formula; space group; case; method; remark; result; lab value
Ba3 O9 Sc4; R-3m; in the Ba3Lu4O9 lattice; SCAN0; -; calculated band gap 5.6 eV; -
Mg2BeZn3Te6; P3m1; -; DFT (PBEsol); -; Debye temperature from elastic constants 214.3 K; -
Ag1 Au1 Te1 Y2; P-6m2; pressure: 6 GPa; WC; -; volume per atom 24 Å³/atom; -
Ag2 Ca1 La1; Fm-3m; -; HISS; -; calculated band gap 0.0 eV; -
MnIn; P4/mmm; -; PBEsol+SOC; -; magnetic moment 1.4 Bohr magnetons per atom; -
Ni1 Te1 Zn1; F-43m; -; r2SCAN meta-GGA; -; formation energy from the elements -0.2 eV per atom; -
BSe; R-3m; +1.6% biaxial strain in the (0001) plane, other dimensions held; DFT-LDA; doubtful: a control may not isolate what it is meant to, or may not be quite as described; calculated direct band gap 2.701 eV; -
Cu2 S3 Si1; Cmc21; under biaxial strain of -1% in the (001) plane; HSE06 hybrid DFT; -; volume per atom 18 Å³/atom; -
Hf5ZrGa2N2; Amm2; -; r2SCAN meta-GGA; -; volume per atom 16 Å³/atom; -
B2 S6 Si1 Sr1; P1; -; WC; -; calculated direct band gap 2.720 eV; -
beta-GaSe; P63/mmc; -0.75% uniaxial deformation along [1-100]; r2SCAN+D3(BJ); without LO-TO splitting; ω_max(Γ) 312 cm^-1; unstrained GaSe (hexagonal layered (beta), P63/mmc): highest zone-centre phonon 306.4 cm⁻¹ (single crystal, Raman scattering)
bcc Ta; -; +1.2% uniaxial deformation along [111]; r2SCAN+SOC; -; "electronic DOS in a window of about ±0.2 eV centered on the Fermi energy 1.327 states/eV per atom; average electron speed at the Fermi level 5.844 10⁵ m/s; direction-averaged Drude plasma frequency 8.630 eV; intraband plasma energy for polarisation parallel to the basal plane 8.638 eV; intraband plasma frequency ωp (E ∥ c) 8.614 eV; ρ × λ (directional average) 4.391 10⁻¹⁶ Ω m²"; unstrained Ta (Im-3m): plasma energy 7.2 eV (295 K, Drude fit)